Computed values

crystal & symmetry & case & theory & remark & result & observed \\
\hline
ordered Ge$_{0.5}$Si$_{0.5}$C & P$\bar{6}$m2 & - & PBEsol on HSE06 bands + SOC & - & orientation-averaged electron mobility at 300 K 157.7 cm² V⁻¹ s⁻¹; μ$_{n}$ (⊥ c, T = 300 K) 210.2 cm² V⁻¹ s⁻¹; 300 K electron mobility along the crystallographic c-axis 52.80 cm² V⁻¹ s⁻¹; Tr(μ$_{h}$)/3 at T = 300 K 50.55 cm² V⁻¹ s⁻¹; hole mobility in the ab plane at 300 K 67.47 cm² V⁻¹ s⁻¹; hole mobility μ$_{h}$ along [001] at 300 K 16.72 cm² V⁻¹ s⁻¹ & - \\
ordered Mg$_{0.5}$Zn$_{0.5}$Se & R$\bar{3}$m & - & PBEsol on HSE06 bands + SOC & - & orientation-averaged electron mobility at 300 K 173.3 cm² V⁻¹ s⁻¹; μ$_{n}$ (⊥ c, T = 300 K) 174.1 cm² V⁻¹ s⁻¹; 300 K electron mobility along the crystallographic c-axis 171.9 cm² V⁻¹ s⁻¹; directionally averaged electron mobility in the plane of the applied strain at T = 300 K 174.1 cm² V⁻¹ s⁻¹; μ$_{e}$,⊥(300 K) along the strain-plane normal 171.9 cm² V⁻¹ s⁻¹; Tr(μ$_{h}$)/3 at T = 300 K 13.34 cm² V⁻¹ s⁻¹ & - \\
w-BN & - & +1.5% shear deformation between [1$\bar{1}$00] and [0001] & PBEsol on HSE06 bands + SOC & - & orientation-averaged electron mobility at 300 K 2594 cm² V⁻¹ s⁻¹; Tr(μ$_{h}$)/3 at T = 300 K 536.3 cm² V⁻¹ s⁻¹ & unstrained BN (cubic, F-43m): electron mobility = 200 cm²/(V s) (300 K), hole mobility = 500 cm²/(V s) (300 K) \\
antifluorite Na$_{2}$Te & - & +1.6% uniaxial deformation along [110] & PBEsol on HSE06 bands + SOC & - & orientation-averaged electron mobility at 300 K 124.3 cm² V⁻¹ s⁻¹; longitudinal electron mobility (parallel to stress, 300 K) 123.3 cm² V⁻¹ s⁻¹; electron mobility μ$_{e}$ at 300 K averaged over directions normal to the stress axis 124.8 cm² V⁻¹ s⁻¹ & - \\
Sc$_{2}$GaN$_{3}$ & P$\bar{3}$m1 & - & PBEsol on HSE06 bands + SOC & - & orientation-averaged electron mobility at 300 K 376.3 cm² V⁻¹ s⁻¹; μ$_{n}$ (⊥ c, T = 300 K) 383.0 cm² V⁻¹ s⁻¹; 300 K electron mobility along the crystallographic c-axis 362.8 cm² V⁻¹ s⁻¹; Tr(μ$_{h}$)/3 at T = 300 K 209.9 cm² V⁻¹ s⁻¹; hole mobility in the ab plane at 300 K 89.06 cm² V⁻¹ s⁻¹; hole mobility μ$_{h}$ along [001] at 300 K 451.5 cm² V⁻¹ s⁻¹ & - \\
BPS$_{4}$ & I$\bar{4}$ & - & PBEsol on HSE06 bands + SOC & - & orientation-averaged electron mobility at 300 K 27.07 cm² V⁻¹ s⁻¹; μ$_{n}$ (⊥ c, T = 300 K) 20.95 cm² V⁻¹ s⁻¹; 300 K electron mobility along the crystallographic c-axis 39.30 cm² V⁻¹ s⁻¹; Tr(μ$_{h}$)/3 at T = 300 K 180.8 cm² V⁻¹ s⁻¹; hole mobility in the ab plane at 300 K 163.3 cm² V⁻¹ s⁻¹; hole mobility μ$_{h}$ along [001] at 300 K 215.8 cm² V⁻¹ s⁻¹ & - \\
BAlN$_{2}$ & R3m & - & PBEsol on HSE06 bands + SOC & - & orientation-averaged electron mobility at 300 K 268.2 cm² V⁻¹ s⁻¹; μ$_{n}$ (⊥ c, T = 300 K) 218.8 cm² V⁻¹ s⁻¹; 300 K electron mobility along the crystallographic c-axis 366.8 cm² V⁻¹ s⁻¹; Tr(μ$_{h}$)/3 at T = 300 K 38.85 cm² V⁻¹ s⁻¹; hole mobility in the ab plane at 300 K 52.67 cm² V⁻¹ s⁻¹; hole mobility μ$_{h}$ along [001] at 300 K 11.22 cm² V⁻¹ s⁻¹ & - \\
InP & - & -1.2% uniaxial deformation along [111] & PBEsol on HSE06 bands + SOC & - & orientation-averaged electron mobility at 300 K 3672 cm² V⁻¹ s⁻¹; longitudinal electron mobility (parallel to stress, 300 K) 3577 cm² V⁻¹ s⁻¹; electron mobility μ$_{e}$ at 300 K averaged over directions normal to the stress axis 3720 cm² V⁻¹ s⁻¹; Tr(μ$_{h}$)/3 at T = 300 K 273.7 cm² V⁻¹ s⁻¹; hole mobility along the stress direction at 300 K 580.4 cm² V⁻¹ s⁻¹; average hole mobility perpendicular to the stress at 300 K 120.3 cm² V⁻¹ s⁻¹ & unstrained InP (cubic, F-43m): hole mobility = 150 cm²/(V s) (300 K); unstrained InP (zincblende, F-43m): electron mobility = 4500 cm²/(V s) (300 K) \\
wurtzite BP & P63mc & at 4 GPa & PBEsol on HSE06 bands + SOC & doubtful & orientation-averaged electron mobility at 300 K 3492 cm² V⁻¹ s⁻¹; μ$_{n}$ (⊥ c, T = 300 K) 2792 cm² V⁻¹ s⁻¹; 300 K electron mobility along the crystallographic c-axis 4894 cm² V⁻¹ s⁻¹; Tr(μ$_{h}$)/3 at T = 300 K 1933 cm² V⁻¹ s⁻¹; hole mobility in the ab plane at 300 K 2079 cm² V⁻¹ s⁻¹ & BP (F-43m) at ambient pressure: electron mobility = 40 cm²/(V s) (300 K), hole mobility = 500 cm²/(V s) (300 K, drift mobility, purest material); BP (zincblende, F-43m) at ambient pressure: electron mobility = 40 cm²/(V s) (300 K, approximate), hole mobility = 500 cm²/(V s) (300 K, heavy holes) \\
rock-salt BaTe & Fm-3m & at 1 GPa & PBEsol on HSE06 bands + SOC & - & orientation-averaged electron mobility at 300 K 62.64 cm² V⁻¹ s⁻¹; Tr(μ$_{h}$)/3 at T = 300 K 44.81 cm² V⁻¹ s⁻¹ & - \\
ordered Ga$_{0.5}$Al$_{0.5}$N & R3m & - & PBEsol on HSE06 bands + SOC & - & orientation-averaged electron mobility at 300 K 1312 cm² V⁻¹ s⁻¹; μ$_{n}$ (⊥ c, T = 300 K) 1306 cm² V⁻¹ s⁻¹; 300 K electron mobility along the crystallographic c-axis 1325 cm² V⁻¹ s⁻¹; longitudinal electron mobility (parallel to stress, 300 K) 1306 cm² V⁻¹ s⁻¹; electron mobility μ$_{e}$ at 300 K averaged over directions normal to the stress axis 1316 cm² V⁻¹ s⁻¹; Tr(μ$_{h}$)/3 at T = 300 K 60.85 cm² V⁻¹ s⁻¹ & Ga0.5Al0.5N (alloy, P63mc): electron mobility = 33.6 cm²/(V s) (film, doped, 1.4e+18 carriers per cm³, 295 K, Hall mobility, van der Pauw Hall effect); Ga0.5Al0.5N (alloy, wurtzite, P63mc): hole mobility = 2.7 cm²/(V s) (film, 2.2e+17 carriers per cm³, p-type, Mg-doped, on AlN/sapphire template) \\
BaAlSiH & P3m1 & - & PBEsol on HSE06 bands + SOC & - & orientation-averaged electron mobility at 300 K 124.0 cm² V⁻¹ s⁻¹; μ$_{n}$ (⊥ c, T = 300 K) 163.1 cm² V⁻¹ s⁻¹; 300 K electron mobility along the crystallographic c-axis 45.63 cm² V⁻¹ s⁻¹; longitudinal electron mobility (parallel to stress, 300 K) 45.63 cm² V⁻¹ s⁻¹; electron mobility μ$_{e}$ at 300 K averaged over directions normal to the stress axis 163.1 cm² V⁻¹ s⁻¹; Tr(μ$_{h}$)/3 at T = 300 K 104.6 cm² V⁻¹ s⁻¹ & - \\
2H-SiC & P6$_{3}$mc & - & PBEsol on HSE06 bands + SOC & - & orientation-averaged electron mobility at 300 K 1577 cm² V⁻¹ s⁻¹; μ$_{n}$ (⊥ c, T = 300 K) 1305 cm² V⁻¹ s⁻¹; 300 K electron mobility along the crystallographic c-axis 2121 cm² V⁻¹ s⁻¹; Tr(μ$_{h}$)/3 at T = 300 K 133.2 cm² V⁻¹ s⁻¹; hole mobility in the ab plane at 300 K 140.0 cm² V⁻¹ s⁻¹; hole mobility μ$_{h}$ along [001] at 300 K 119.5 cm² V⁻¹ s⁻¹ & SiC (4H, P63mc): electron mobility = 0.1 m²/(V s) (along c), hole mobility = 120 cm²/(V s) (in the basal plane, 298 K), hole mobility = 120 cm²/(V s) (along c, 298 K); SiC (6-layer polytype, P63mc): hole mobility = 90 cm²/(V s) (300 K, handbook's upper value for pure samples); SiC (6H, P63mc): electron mobility = 400 cm²/(V s) (in the basal plane, 300 K, donor density 1e16 cm-3); SiC (phase not stated): electron mobility = 1000 cm²/(V s) \\
BeZnSe$_{2}$ & R3m & +1% (0001) biaxial strain & PBEsol on HSE06 bands + SOC & - & orientation-averaged electron mobility at 300 K 166.1 cm² V⁻¹ s⁻¹; directionally averaged electron mobility in the plane of the applied strain at T = 300 K 158.3 cm² V⁻¹ s⁻¹; μ$_{e}$,⊥(300 K) along the strain-plane normal 181.9 cm² V⁻¹ s⁻¹; Tr(μ$_{h}$)/3 at T = 300 K 123.3 cm² V⁻¹ s⁻¹; μ$_{h}$ (strain-plane average, 300 K) 156.6 cm² V⁻¹ s⁻¹; mobility of holes along the normal to the strained plane at T = 300 K 56.75 cm² V⁻¹ s⁻¹ & - \\
YAlN2 & P3m1 & - & PBEsol on HSE06 bands + SOC & - & orientation-averaged electron mobility at 300 K 360.9 cm² V⁻¹ s⁻¹; μ$_{n}$ (⊥ c, T = 300 K) 404.6 cm² V⁻¹ s⁻¹; 300 K electron mobility along the crystallographic c-axis 273.6 cm² V⁻¹ s⁻¹; directionally averaged electron mobility in the plane of the applied strain at T = 300 K 404.6 cm² V⁻¹ s⁻¹; μ$_{e}$,⊥(300 K) along the strain-plane normal 273.6 cm² V⁻¹ s⁻¹ & - \\
wurtzite GaP & P63mc & - & PBEsol on HSE06 bands + SOC & doubtful & orientation-averaged electron mobility at 300 K 152.3 cm² V⁻¹ s⁻¹; μ$_{n}$ (⊥ c, T = 300 K) 165.5 cm² V⁻¹ s⁻¹; 300 K electron mobility along the crystallographic c-axis 125.9 cm² V⁻¹ s⁻¹; Tr(μ$_{h}$)/3 at T = 300 K 230.0 cm² V⁻¹ s⁻¹; hole mobility in the ab plane at 300 K 259.5 cm² V⁻¹ s⁻¹ & GaP (F-43m): electron mobility = 160 cm²/(V s) (low-field), hole mobility = 150 cm²/(V s) (298 K); GaP (sphalerite, F-43m): hole mobility = 150 cm²/(V s) (293 K); GaP (zinc blende, F-43m): electron mobility = 190 cm²/(V s) (300 K); GaP (zincblende, F-43m): electron mobility = 150 cm²/(V s) (300 K) \\
InN & - & +1% uniaxial deformation along [0001] & PBEsol on HSE06 bands + SOC & doubtful: the result may have an error that comes from the set-up or the analysis & orientation-averaged electron mobility at 300 K 5388 cm² V⁻¹ s⁻¹; longitudinal electron mobility (parallel to stress, 300 K) 5740 cm² V⁻¹ s⁻¹; electron mobility μ$_{e}$ at 300 K averaged over directions normal to the stress axis 5212 cm² V⁻¹ s⁻¹ & InN (wurtzite, P63mc): electron mobility = 3200 cm²/(V s) (298 K, low doping) \\
antifluorite K$_{2}$S & - & P = 6 GPa & PBEsol on HSE06 bands + SOC & - & orientation-averaged electron mobility at 300 K 87.02 cm² V⁻¹ s⁻¹ & - \\
KRhO$_{2}$ & R$\bar{3}$m & - & PBEsol on HSE06 bands + SOC & - & orientation-averaged electron mobility at 300 K 24.47 cm² V⁻¹ s⁻¹; μ$_{n}$ (⊥ c, T = 300 K) 28.59 cm² V⁻¹ s⁻¹; 300 K electron mobility along the crystallographic c-axis 16.23 cm² V⁻¹ s⁻¹ & - \\
cubic BAs & F-43m & +2.4% biaxial strain in the (001) plane & PBEsol on HSE06 bands + SOC & - & orientation-averaged electron mobility at 300 K 1925 cm² V⁻¹ s⁻¹; directionally averaged electron mobility in the plane of the applied strain at T = 300 K 2675 cm² V⁻¹ s⁻¹; μ$_{e}$,⊥(300 K) along the strain-plane normal 426.0 cm² V⁻¹ s⁻¹; Tr(μ$_{h}$)/3 at T = 300 K 9031 cm² V⁻¹ s⁻¹; μ$_{h}$ (strain-plane average, 300 K) 9346 cm² V⁻¹ s⁻¹; mobility of holes along the normal to the strained plane at T = 300 K 8401 cm² V⁻¹ s⁻¹ & - \\
RbYS2 & R-3m & -0.8% biaxial strain in the (0001) plane & PBEsol on HSE06 bands + SOC & - & orientation-averaged electron mobility at 300 K 36.87 cm² V⁻¹ s⁻¹; directionally averaged electron mobility in the plane of the applied strain at T = 300 K 40.57 cm² V⁻¹ s⁻¹; μ$_{e}$,⊥(300 K) along the strain-plane normal 29.47 cm² V⁻¹ s⁻¹ & - \\
CdTe & - & - & PBEsol on HSE06 bands + SOC & - & orientation-averaged electron mobility at 300 K 1283 cm² V⁻¹ s⁻¹; Tr(μ$_{h}$)/3 at T = 300 K 101.8 cm² V⁻¹ s⁻¹ & electron mobility = 1050 cm²/(V s) (zincblende, 300 K, high purity), hole mobility = 100 cm²/(V s) (295 K) \\
MgBeSe$_{2}$ & P3m1 & - & PBEsol on HSE06 bands + SOC & - & orientation-averaged electron mobility at 300 K 354.6 cm² V⁻¹ s⁻¹; μ$_{n}$ (⊥ c, T = 300 K) 331.3 cm² V⁻¹ s⁻¹; 300 K electron mobility along the crystallographic c-axis 401.3 cm² V⁻¹ s⁻¹; Tr(μ$_{h}$)/3 at T = 300 K 43.95 cm² V⁻¹ s⁻¹; hole mobility in the ab plane at 300 K 58.92 cm² V⁻¹ s⁻¹; hole mobility μ$_{h}$ along [001] at 300 K 14.03 cm² V⁻¹ s⁻¹ & - \\
NaCl-type BaSe & - & -1% (001) biaxial strain & PBEsol on HSE06 bands + SOC & - & orientation-averaged electron mobility at 300 K 43.00 cm² V⁻¹ s⁻¹; directionally averaged electron mobility in the plane of the applied strain at T = 300 K 42.99 cm² V⁻¹ s⁻¹; μ$_{e}$,⊥(300 K) along the strain-plane normal 43.03 cm² V⁻¹ s⁻¹ & - \\